Calculated properties

TiNiSi2 [P4/mmm], neutral v_{Ni}, pure-element reservoirs, 32-atom supercell by LDA → defect formation energy 0.99 eV
Au2O3 [Fdd2], (010) surface, 12.8 Å film by r²SCAN → mean distance to the closest neighbouring atom 1.978 Å, extent of the slab's atomic coordinates along the surface normal 11.67 Å, shortest interatomic distance d_min 1.948 Å
C15 HfZn2 [Fd-3m], neutral v_{Hf}, supercell of 24 atoms, under zinc-rich conditions by GGA-PBEsol (remark: doubtful: it includes the strain energy of another functional's geometry) → defect formation energy 1.68 eV
ordered WS1.5Se0.5 [Pmn2_1] by PBE0 → calculated width of the largest electronic gap close to EF 2.208 eV, calculated gap between the highest occupied and lowest unoccupied levels 2.208 eV
CoNiCu2Al6 (11-20) surface [P3m1], film thickness 4.0 Å by GGA-PBEsol → mean distance to the closest neighbouring atom 2.409 Å, extent of the slab's atomic coordinates along the surface normal 2.254 Å, shortest interatomic distance d_min 2.339 Å
cobalt, (0001) film, approximately 8 Å thick by GGA-PBEsol → work function 5.09 eV
gold (111) surface, film thickness 11.8 Å by GGA-PBE → DOS within ~0.2 eV of EF 0.304 states/eV per atom
magnesium aluminate [Imma] by GGA-PBEsol → calculated width of the largest electronic gap close to EF 4.646 eV, calculated gap between the highest occupied and lowest unoccupied levels 4.646 eV
beta-quartz germanium dioxide [P6_222] by GGA-PBE → calculated Eg 3.21 eV [experiment: GeO2 (amorphous): optical gap = 5.63 eV]
CaZn5 [P6/mmm] by GGA-PBE → atomic volume 17.9 Å^3/atom
ordered ZnS0.8Se0.2 (11-20) surface [R3m], film thickness 5.8 Å by PW91 (remark: doubtful: it includes the strain energy of another functional's geometry) → γ_surf 0.51 J m⁻²
W2Se3Te [P21/m], sheet, 2 layers by r2SCAN+rVV10 → electron affinity (EA) 3.50 eV
TaMo3N4 (10-10) surface [P-3m1], film thickness 9.9 Å by PET-OMAD-S (machine-learned potential) → γ_surf 1.90 J m⁻²
KCu4S3 [P4/mmm] by vdW-DF2 (remark: doubtful) → DOS within ~0.4 eV of EF 0.399 states/eV per atom
ordered Mg0.8Zn0.2O [Immm] by LDA (remark: without LO-TO splitting) → highest-frequency Γ mode without LO–TO splitting 628 1/cm
Si2CGe (11-20) surface [P3m1], film thickness 5.1 Å by GGA-PBE (remark: doubtful: it includes the strain energy of another functional's geometry) → γ_surf 0.49 J m⁻²
Sn2SSeTe2 [P3m1], Bi substituting for Te (site 1 of 2), 1 in 8 by r2SCAN+rVV10 → DOS within ~0.4 eV of EF 0.318 states/eV per atom
NbOBrI [C2] by LDA → calculated Eg 0.67 eV
ordered Ga0.8Al0.2P [Imm2] by PET-MAD-S 1.6 (machine-learned potential) → compression modulus 79 GPa
lanthanum nickel carbide, (010) film, thickness ≈ 9 Å, indices referred to the ordered cell, Si substituted for the outermost C by r²SCAN → work function 4.21 eV
ordered Sn0.5Ge0.5O2 [Cmmm], In_{Ge}, 1-in-4 replacement by LDA → calculated width of the largest electronic gap close to EF 0.420 eV, calculated gap between the highest occupied and lowest unoccupied levels 0.000 eV
CsCl-type LiAg by GGA-PBEsol → atomic volume 15.2 Å^3/atom [experiment: volume = 15.90 Å³/atom (diffraction)]
aluminum monoselenide [C2/m], sheet, 2 layers thick by r2SCAN+D3(BJ) → reciprocal of the direction-averaged inverse hole effective mass 1.198 m0
2H-TaS2 [P63/mmc], N substituting for S, 1 in 16 by MACE-MPA-0 (machine-learned potential) (remark: doubtful: it includes the strain energy of another functional's geometry) → substitution energy E_sub 0.83 eV